Calculated properties

compound; space group; system; functional; V/N [Å^3/atom]; lab value
PtZnSn₂; #164; -; r2SCAN meta-GGA; 21.0; -
ordered Mo₀.₅W₀.₅Te₂; #12; [010] axis strained uniaxially by -0.5%; rVV10; 26.5; -
DyFeCo₄; #187; (0001) in-plane biaxial strain of +1%; DFT (PBEsol); 13.3; -
HgCd3S2Se2; P3m1; -; SevenNet-l3i5+D3(BJ) (machine-learned potential); 27.2; -
MnFeNi₂; #47; (100) in-plane biaxial strain of -2%; MEAM (force field); 11.4; -
Pb₂HfTiO₆; #123; 20 GPa; MACE-MPA-0 (machine-learned potential); 12.3; -
SnBr₄ (stannic bromide); #215; -; r²SCAN+D3(BJ); 36.4; SnBr4 (P21/c): volume = 38.96 Å³/atom (diffraction)
ilmenite-type TiNiO₃; -; -; DFT (PBE); 10.3; volume = 10.11 Å³/atom (diffraction)
Ga₂O₃ (gallia); #148; -; DFT (PBE); 10.6; Ga2O3 (C2/m): volume = 10.44 Å³/atom (273 K, diffraction)
ZrTiSn₂Te₈; #10; (100) in-plane biaxial strain of -0.8%; PBE+D3(BJ); 29.0; -
Pb₂HfZrO₆; #160; -; SevenNet-0 (machine-learned potential); 15.0; -
In₂GaAs₃; #119; -; DFT-LDA; 25.6; -
ordered GeS₀.₅Se₀.₅; #26; -; DFT-LDA; 20.5; -
InGa₂P₃; #8; [100] axis strained uniaxially by +1.5%; PET-MAD-S 1.6 (machine-learned potential); 22.2; -
InGaO3; R-3; +2.4% biaxial strain in the (0001) plane; DFT (PBE); 12.0; unstrained InGaO3 (P63/mmc): volume = 11.42 Å³/atom (diffraction)
SnBi₄Te₇; #164; -; GFN1-xTB (tight binding); 29.5; -
cubic monostrontium ruthenate; -; 2.5 GPa; MACE-MPA-0 (machine-learned potential); 12.4; SrRuO3 (Pnma) at ambient pressure: volume = 12.08 Å³/atom (diffraction)
MgZnTe2; R3m; -0.5% uniaxial strain along [11-20]; vdW-DF-cx; 31.9; -
MgCdS2; R-3m; at 12 GPa; r²SCAN+D3(BJ); 16.7; -
Ru₅Cu₂Al₃; #10; 20 GPa; PET-OMat-S (machine-learned potential); 12.2; -
ordered Ge₀.₃₇₅Si₀.₆₂₅; #38; -; DFT (PBEsol); 21.0; -
Sr₂ZrSnO₆; #87; [001] axis strained uniaxially by -0.8%; MACE-MPA-0 (machine-learned potential); 14.0; -
CsAg₂Cl₃; #63; -; PET-MAD-S 1.6 (machine-learned potential); 31.0; -
MgZnO2; Pmc21; +2% uniaxial strain along [100]; PET-OMat-S+D3(BJ) (machine-learned potential); 12.1; -
AlGa2P3; Cc; -; DFT-LDA; 19.8; -
ScIn2N3; Cmc21; -; MACE-MPA-0 (machine-learned potential); 15.6; -
ordered Mg₀.₅Cd₀.₅Ag; #225; -; PET-OMAD-S (machine-learned potential); 17.8; volume = 18.29 Å³/atom (diffraction)
CdZnTe2; P-4m2; -2.4% biaxial strain in the (110) plane; PET-OMat-S (machine-learned potential); 32.1; -
CoAgCu; #44; 9 GPa; DFT (PBEsol); 12.3; -
TaSi₂C₃; #156; -; PET-OMat-S (machine-learned potential); 11.7; -
Nb₂ZrMoO₈; #25; [010] axis strained uniaxially by -1.5%; MACE-MPA-0 (machine-learned potential); 11.1; -
InAlO₃; #194; (0001) in-plane biaxial strain of +1.5%; r2SCAN meta-GGA; 11.1; -